We ran r²SCAN on alpha-aluminium hydride and found that its V/N is 8.3 Å³ per atom. In the lab, AlH3 (Pnnm) shows a volume of 9.52 Å³/atom (293 K, diffraction).